When ZrTiN2 (space group P4/mmm) is calculated with LDA, the mean atomic volume is 10.5 Å³/atom.
When wurtzite CdTe is calculated with PBEsol, the G_VRH is 13.60 GPa, the Young's modulus (Voigt–Reuss–Hill average) is 36.90 GPa, the elastic tensor component C11 is 63.16 GPa, the elastic tensor component C12 is 37.01 GPa and the elastic tensor component C13 is 28.98 GPa. Experiment gives CdTe (F-43m) a shear modulus of 13.9 GPa (polycrystal) and a Young's modulus of 36.5 GPa.
We ran PBEsol on ThCr2B6 (space group Immm) (-1% uniaxial strain along [001]) and found that its mean atomic volume is 9.2 Å³/atom. In experiments on unstrained ThCr2B6 (Immm), the volume is 9.67 Å³/atom (diffraction).
When Ag (space group R-3m, no. 166) is calculated with EAM (force field), the mean atomic volume is 17.2 Å³/atom. In experiments on Ag (Fm-3m), the volume is 16.87 Å³/atom (diffraction).
We ran PBE on Ni4LuB (space group P6/mmm, no. 191) and found that its formation energy from the elements is -0.52 eV atom⁻¹.
When ordered In0.5Ga0.5S (space group P-3m1, no. 164) is calculated with PET-OMAD-S+D3(BJ) (machine-learned potential), the mean atomic volume is 22.4 Å³/atom.
When Pb2NiLi6 (space group P-62m, no. 189) is calculated with MACE-MPA-0 (machine-learned potential) (remark: without LO-TO splitting), the ω_max(Γ) is 327 cm⁻¹.
When CoSc3C4 (space group Immm, no. 71) ((001) biaxial strain, ε = +1%) is calculated with PET-MAD-S 1.6 (machine-learned potential), the strain energy is 2.355 meV atom⁻¹ and the average in-plane stress (σxx + σyy)/2 (tensile > 0) is 3.384 GPa.
We ran PBE on InSi2N (space group P6_3/mmc, no. 194) (remark: doubtful) and found that its N(E) within ~0.2 eV of EF is 0.270 states/eV per atom.
When AlCo2Ti (space group P4/mmm, no. 123) is calculated with PBEsol, the formation energy from the elements is -0.57 eV atom⁻¹. In experiments on AlCo2Ti (Fm-3m), the formation enthalpy is -220 kJ/mol (powder, 298 K, high-temperature direct synthesis calorimetry).
When ordered CdS0.5Te0.5 (space group P4/mmm, no. 123) is calculated with HSE06, the calculated band gap is 0.00 eV.
When ordered Cd0.5Zn0.5Se0.5Te0.5 (space group P3m1, no. 156) ((10-10) biaxial strain, ε = +3%) is calculated with PET-OMat-S (machine-learned potential), the mean atomic volume is 30.8 Å³/atom.
When ordered Hf0.5Zr0.25Ti0.25O2 (space group P-42m, no. 111) (uniaxial [100] strain of -1.6%) is calculated with PBE, the strain energy is 2.862 meV atom⁻¹ and the uniaxial stress (tension positive) is -5.102 GPa.
When ordered TiCoGe0.5Si0.5 (space group P-6, no. 174) (uniaxial [0001] strain of +1.5%) is calculated with PET-OMat-S (machine-learned potential), the strain energy is 1.490 meV atom⁻¹ and the uniaxial stress (tension positive) is 2.379 GPa.
When HfNF (space group F-43m, no. 216) is calculated with rSCAN, the G_VRH is 96.66 GPa, the Young's modulus (Voigt–Reuss–Hill average) is 255.4 GPa, the elastic tensor component C11 is 504.8 GPa, the elastic tensor component C12 is 104.2 GPa and the elastic tensor component C44 is 56.52 GPa.
When NaAlMo2O8 (space group P2) is calculated with PBE, the formation energy from the elements is -2.17 eV atom⁻¹.
We ran PBE on Ni4Pd3 (space group R-3m, no. 166) (AFM, alternating (11-20) planes) and found that its total magnetic moment per atom is 0.00 μ_B/atom.
When t-HfO2 (uniaxial [001] strain of +3%) is calculated with r²SCAN, the calculated lowest direct band-gap energy E_dir is 4.991 eV. As measured, unstrained HfO2 (phase not stated) has a smallest direct gap of 5.9 eV.
We ran MACE-MPA-0 (machine-learned potential) on ordered RbCl0.8I0.2 (space group P4/mmm, no. 123) (pressurized to 0.5 GPa) (remark: without LO-TO splitting) and found that its ω_max(Γ) is 178 cm⁻¹.
When In2CaSi2 (space group P4mm, no. 99) is calculated with PBE (remark: doubtful), the N(E) within ~0.2 eV of EF is 0.143 states/eV per atom.
When ordered Ge0.875Sn0.125 (space group Pmn2_1, no. 31) is calculated with PET-OMAD-S (machine-learned potential), the Debye temperature derived from elastic moduli is 286.4 K.
When SnHfGe4Si2O16 (space group Cm, no. 8) ((100) biaxial strain, ε∥ = -3%, ε⊥ = 0) is calculated with r²SCAN, the avg. NN distance rNN is 1.816 Å, the shortest bond length from Ge to its first coordination sphere is 1.824 Å and the largest Ge–ligand distance in the first coordination shell is 1.906 Å.
We ran HSE06@PBE on CdGe2SiS5 (space group Cm) (on the lattice of PbGe2SiS5) and found that its calculated band gap is 1.11 eV.
When Be3Na2S4 (space group P-6m2, no. 187) ((0001) biaxial strain, ε = -1.2%) is calculated with rSCAN, the conduction-band effective mass is 0.54 m_0.